Calculated properties

Compound, Symmetry, System, experiment, Theory, Remark, Result
Ni3Cu3Sn2, "R-3m, #166", under 2.5 GPa pressure, -, PBEsol, -, density of states within about 0.2 eV of the Fermi level 0.406 states/eV per atom
Ni5CuBi2, "Amm2, #38", -, -, PBEsol, -, density of states within about 0.2 eV of the Fermi level 1.024 states/eV per atom
RhPt2, "P-3m1, #164", (0001) in-plane biaxial strain of +2.25%, -, revPBE, -, density of states within about 0.2 eV of the Fermi level 1.877 states/eV per atom; mean Fermi velocity 3.534 10⁵ m/s
elemental tantalum (Ta), "Im-3m, #229", -, "shear modulus 68.6 GPa (bcc), Young's modulus 186 GPa (wire), C11 261 GPa (bcc), C12 154.5 GPa (bcc, 298 K)", vdW-DF-cx, -, density of states within about 0.2 eV of the Fermi level 1.316 states/eV per atom; mean Fermi velocity 6.104 10⁵ m/s; shear modulus (Hill average) 71.76 GPa; Young's modulus (Hill average) 193.2 GPa; elastic constant C11 289.1 GPa; elastic constant C12 170.1 GPa
HfMoCN, "P3m1, #156", -, -, rSCAN, -, density of states within about 0.2 eV of the Fermi level 0.356 states/eV per atom; mean Fermi velocity 3.582 10⁵ m/s
Hf2TiSe6, "Immm, #71", -, -, PBE, -, density of states within about 0.2 eV of the Fermi level 0.541 states/eV per atom; spin polarisation near the Fermi level 63.07 %; largest spin moment on one atom 0.571 μB
iron monoboride (FeB), "Pnma, #62", uniaxially strained by -1.2% along [010], "unstrained FeB (Pnma): ordered moment 1.1 μB (for Fe, 4 K, magnetisation)", PBEsol, -, "density of states within about 0.2 eV of the Fermi level 0.773 states/eV per atom; spin polarisation near the Fermi level -76.51 %; largest spin moment on one atom 1.173 μB; energy relative to the unstrained cell 0.873 meV/atom; uniaxial stress, positive in tension -2.994 GPa"
Pb5C4Ge, "P3m1, #156", under 1 GPa pressure, -, r²SCAN+D3(BJ), -, density of states within about 0.2 eV of the Fermi level 0.220 states/eV per atom
L12 Ni3Fe, Pm-3m, +2.4% biaxial strain in the (001) plane, "unstrained Ni3Fe (Pm-3m): ordered moment 3 μB (for Fe, ordered alloy, approximate value, neutron scattering)", AM05, -, density of states within about 0.2 eV of the Fermi level 0.743 states/eV per atom; mean Fermi velocity 3.218 10⁵ m/s; spin polarisation near the Fermi level -59.37 %; largest spin moment on one atom 2.783 μB
dicobalt silicide (Co2Si), "P63/mmc, #194", under 16 GPa pressure, -, AM05, -, density of states within about 0.2 eV of the Fermi level 0.825 states/eV per atom
Cu2Sb2Se5, "P-3m1, #164", -, -, PBE+D3(BJ), doubtful, density of states within about 0.2 eV of the Fermi level 0.585 states/eV per atom
MoAl3, "P4/mmm, #123", -, -, LDA, -, density of states within about 0.2 eV of the Fermi level 0.567 states/eV per atom; mean Fermi velocity 5.447 10⁵ m/s
SrAuMnAs2, "I-4m2, #119", -, -, WC, -, density of states within about 0.2 eV of the Fermi level 0.261 states/eV per atom; spin polarisation near the Fermi level 54.31 %; largest spin moment on one atom 3.647 μB
HfVSe2Te2, -, sheet, -, PBEsol, -, density of states within about 0.2 eV of the Fermi level 0.507 states/eV per atom; spin polarisation near the Fermi level 62.62 %; largest spin moment on one atom 1.328 μB
beta-Ni3Sb, -, -, -, PBE, -, density of states within about 0.2 eV of the Fermi level 0.681 states/eV per atom; mean Fermi velocity 5.068 10⁵ m/s
Mn3AuZn2, "P-3m1, #164", -, -, LAK, -, density of states within about 0.2 eV of the Fermi level 0.369 states/eV per atom; spin polarisation near the Fermi level -24.16 %; largest spin moment on one atom 3.947 μB
SnPtS2Te2, P2/m, -, -, LDA, -, density of states within about 0.2 eV of the Fermi level 0.246 states/eV per atom
Nb6AlAs, "Pm-3, #200", -, -, LAK, -, density of states within about 0.2 eV of the Fermi level 1.305 states/eV per atom
InScO3, Pm-3m, -, -, r²SCAN, -, density of states within about 0.2 eV of the Fermi level 0.408 states/eV per atom
WRuCuAl, Pmmm, at 7.5 GPa, -, PBEsol, -, density of states within about 0.2 eV of the Fermi level 0.463 states/eV per atom; mean Fermi velocity 5.210 10⁵ m/s
MnZn, "Pm-3m, #221", (110) in-plane biaxial strain of -1%, "unstrained Mn0.50Zn0.50 (alloy, β1, CsCl type, Pm-3m): ordered moment 3.4 μB (for Mn, canted, total Mn moment, neutron diffraction)", r²SCAN, -, density of states within about 0.2 eV of the Fermi level 0.491 states/eV per atom; mean Fermi velocity 6.140 10⁵ m/s; spin polarisation near the Fermi level -41.91 %; largest spin moment on one atom 3.846 μB
Ag4AsF, R-3m, at 10 GPa, -, WC, -, density of states within about 0.2 eV of the Fermi level 0.166 states/eV per atom
Au, I4/mmm, -, -, PBEsol, -, density of states within about 0.2 eV of the Fermi level 0.284 states/eV per atom; mean Fermi velocity 13.71 10⁵ m/s; elastic constant C11 159.5 GPa; elastic constant C12 164.9 GPa; elastic constant C13 163.6 GPa; elastic constant C33 237.6 GPa
VSe2, Pnnm, -, -, AM05, -, density of states within about 0.2 eV of the Fermi level 0.512 states/eV per atom; spin polarisation near the Fermi level 56.38 %; largest spin moment on one atom 1.065 μB